Computed values

When the NbTiO4 (100) surface (Cmmm) (9.9 Å thick layer) is calculated with PBEsol, the electron work function is 4.80 eV.
When the (11-20) surface plane of MgGeN2 (magnesium germanium nitride) (R3m) (9.6 Å thick layer) is calculated with PBE (remark: doubtful: it includes the strain energy of another functional's geometry), the specific surface energy is 1.11 J/m2.
When the Ti3O2 (10-11) surface (R-3c) (8.4 Å thick layer) is calculated with PBEsol, the mean nearest-neighbour distance is 1.998 angstrom, the z_max − z_min of the slab's atomic positions is 7.308 angstrom and the separation of the closest pair of atoms is 1.907 angstrom.
We ran HSE06@PBE on the sphalerite-type cadmium telluride (110) surface (9.4 Å thick layer) and found that its theoretical minimum vertical band gap is 2.038 eV. Experiment gives bulk CdTe (F-43m) a band gap of 1.44 eV.
We ran PBE+D3(BJ) on a freestanding sheet of Zr2HfSe6 (C2/m) (2 ML) and found that its ionization potential is 5.47 eV.
When a scandium-on-bismuth substitution (Sc_Bi) in Ge2BiSbTe5 (R3m) (1-in-4 replacement) is calculated with optB88-vdW (remark: doubtful: it includes the strain energy of another functional's geometry), the energy of substitution is -2.43 eV.
When a neutral In vacancy in InGaS2 (R3m) (28-atom cell, from the pure elements) is calculated with PBE+D3(BJ), the ΔEf is 2.63 eV.
When an iodine-on-sulfur substitution (I_S) (site 3 of 5) in ordered CdS0.625Se0.375 (P3m1) (1-in-15 replacement) is calculated with r2SCAN, the unit-cell parameter a is 4.256 angstrom, the c-axis length is 27.82 angstrom, the average bond length at the dopant site (4 nearest neighbors) is 3.029 angstrom and the lattice volume change on a per-atom basis is 2.381 %.
We ran PBE+D4 on the ordered AlP0.5As0.5 (11-20) surface (R3m) (5.9 Å thick layer) and found that its electron affinity is 5.11 eV.
When the alpha-cristobalite germanium dioxide (001) surface (P41212) (7.3 Å thick layer) is calculated with PBE, the electron affinity is 5.96 eV.
We ran PBE on the ordered Al0.5Ga0.5P (11-20) surface (P3m1) (5.8 Å thick layer) and found that its specific surface energy is 0.79 J/m2.
We ran PBE on Bi3SbPO4Cl (Cm) (remark: doubtful) and found that its hole eff. mass (directional harmonic avg.) is 1.093 m_0.
When a fluorine-on-oxygen substitution (F_O) in TiO (titanium monoxide) (Pm-3m) (1-in-12 replacement) is calculated with PBE, the average bond length at the dopant site (4 nearest neighbors) is 2.232 angstrom and the lattice volume change on a per-atom basis is 1.726 %.
When the (110) surface of CsCl-type CsI (Pm-3m) (16.5 Å film) is calculated with HSE06, the theoretical bandgap energy is 4.28 eV. Experiment gives bulk CsI (Pm-3m) a band gap of 6.2 eV.
When a neutral carbon vacancy (V_C) in SiC (silicon carbide) (I4/mmm) (+2% biaxial strain in the (001) plane, 32-atom supercell) is calculated with PBEsol, the average outward relaxation of the first-neighbor shell around the defect is 0.073 angstrom and the maximum host-atom displacement is 0.088 angstrom.
We ran PBE on the (11-20) surface of Al2CS (R3m) (13.8 Å film) and found that its ionization potential is 4.73 eV.
We ran PBE+D3(BJ) on a freestanding sheet of Sb2OTe2 (C2/m) (2 ML) and found that its electron effective mass m* is 1.09 m_0.
We ran LDA on a freestanding sheet of MoS2 (molybdenum disulfide) and found that its electron affinity is 4.50 eV.
We ran RPBE on Fe8Zr2TaHf (P3m1) (remark: doubtful: it includes the strain energy of another functional's geometry) and found that its formation energy from the elements is -0.19 eV per atom.
We ran PET-MAD-S 1.6+D3(BJ) (machine-learned potential) on the Al2GaPAs2 (100) surface (Imm2) (8.0 Å thick layer) and found that its specific surface energy is 0.99 J/m2.
When the (001) surface plane of LiGaO2 (lithium gallate) (I41/amd) (6.4 Å thick layer) is calculated with LDA, the theoretical minimum vertical band gap is 1.886 eV. When bulk LiGaO2 (Pna21) is measured, the band gap is 5.6 eV (powder, optical band gap).
When a sulfur-on-phosphorus substitution (S_P) in ordered InP0.5Sb0.5 (R3m) (doped with 25% sulfur) is calculated with PBE, the DOS near EF (about ±0.4 eV) is 0.155 states/eV per atom.
We ran PBE on Sc3In2N5 (I4/mmm) and found that its formation energy from the elements is -0.97 eV per atom.
When YVO4 (yttrium orthovanadate) (I41/amd) is calculated with optB86b-vdW (remark: doubtful: it includes the strain energy of another functional's geometry), the formation energy from the elements is -3.26 eV per atom.